K3O4Sb (space group P-43n), -4.5% biaxial strain in the (001) plane by TPSSh → theoretical band gap 4.10 eV
Pb3CdTe4 (space group R-3m) by HSE12 → theoretical band gap 0.96 eV
Co2Fe5Pd (space group Imm2) by GGA-PBEsol → volume 11.6 Å³/atom
HfN (space group P63/mmc), started as NiAs type by r²SCAN → volume 12.1 Å³/atom [observed: HfN (Fm-3m): volume 11.53 Å³/atom (diffraction)]
LaLuAl2O6 (space group P4/mmm) by GGA-PBEsol → hole mass (harmonic mean over directions) 0.804 m_e
Al2Co (space group I4/mmm) by mTASK (remark: doubtful: a missing or small moment may come from starting with too little spin, or none) → density of states within about 0.2 eV of the Fermi level 0.457 states/eV per atom, mean Fermi velocity 3.340 10⁵ m/s
Ir5Ni3 (space group I-4m2), -0.8% biaxial strain in the (001) plane by GGA-PBEsol → theoretical band gap 0.00 eV
Co7Nb2 (space group C2/m), -1.6% biaxial strain in the (100) plane by GGA-PBEsol → volume 11.5 Å³/atom